First-principles data

1. HfRhNiCu in Pmmm: LDA volume 13.2 Å^3/atom
2. TaV2N3 in R32: LDA volume 9.0 Å^3/atom
3. GeTe2 in Pbcn, +4.5% [100]/[001] shear strain: r2SCAN average distance from each atom to its closest neighbor 2.849 Å, smallest first-neighbour distance of germanium 2.902 Å, longest Ge–neighbour distance in the first coordination sphere 3.191 Å
4. Ca2CuIn in P4/mmm: PET-OMat-S (machine-learned potential) ΔE_f -0.26 eV/atom
5. VTi3C2N2 in P4/mmm: rev-vdW-DF2 density of states within about 0.2 eV of the Fermi energy 0.431 states/eV per atom
6. CaCrOTe in Pmn21: PBEsol calculated bandgap 0.00 eV
7. Ti4CSb2P in P-3m1: HSE06 min. optical phonon freq. at Γ (imag. as negative) 90.75 cm-1
8. Ca2BiCl in R-3m: MS0 ΔE_f -1.40 eV/atom
9. ordered ZnS0.5Te0.5 in R3m, (10-10) in-plane biaxial strain of +1%: PBEsol calculated bandgap 0.15 eV [measured: unstrained ZnS0.5Te0.5 (alloy): band gap 2.36 eV]
10. K2ScCl5 in P4/mmm: r2SCAN ΔE_f -2.34 eV/atom
11. Ge6SiC in R3m, +0.5% uniaxial strain along [0001]: r2SCAN density of states within about 0.2 eV of the Fermi energy 0.059 states/eV per atom, E_strain 0.277 meV/atom, uniaxial stress (tension positive) 0.929 GPa
12. HgTe in F-43m, -1% uniaxial strain along [111]: PBEsol E_strain 0.532 meV/atom, uniaxial stress (tension positive) -0.511 GPa
13. 3R-NbS2 in R3m, +1.5% [11-20]/[1-100] shear strain: optB88-vdW (remark: without LO-TO splitting) top zone-centre optical mode 376 cm-1 [measured: unstrained NbS2 (3-layer polytype, R3m): highest zone-centre phonon 450 cm⁻¹ (Raman spectroscopy)]
14. VPt5 in Cmmm: PBEsol density of states within about 0.2 eV of the Fermi energy 1.133 states/eV per atom, near-E_F spin polarization 19.63 %, Voigt–Reuss–Hill shear modulus 107.3 GPa, E_Hill 285.6 GPa, largest local spin magnetic moment μ_spin 0.598 Bohr magnetons, isotropic Poisson ratio (VRH) 0.330
15. NbSn2 in I4/mcm: HSE06 volume 22.2 Å^3/atom [measured: NbSn2 (Fddd): volume 22.19 Å³/atom (diffraction)]
16. Sc3InS in Pm-3m: MS-PBEl density of states within about 0.2 eV of the Fermi energy 0.542 states/eV per atom
17. pyrochlore Sc2Si2O7, at 8 GPa: DD-r²SCANH calculated bandgap 6.86 eV
18. LaAuGa6 in P4/mmm, at 20 GPa: PBEsol volume 16.4 Å^3/atom
19. Mg2In2Se5 in P-3m1: PET-MAD-S 1.6+D3(BJ) (machine-learned potential) ΔE_f -1.05 eV/atom
20. half-Heusler LiZnSb: TPSS volume 21.3 Å^3/atom
21. Sc2S2Te in Immm: r2SCAN (remark: doubtful) mean κ_lat (T = 300 K) 7.050 W/m-K, direction-averaged lattice contribution to the thermal conductivity at 300 K with every element isotopically pure 7.122 W/m-K
22. KMgTlF4 in I4mm: PBEsol calculated minimum direct band gap 3.932 eV
23. MgCdTeS in Pm, +1.8% [001]/[010] shear strain: GW (G0W0@r²SCAN) calculated bandgap 2.25 eV
24. Zr2TiSiO8 in C222: r2SCAN volume 12.1 Å^3/atom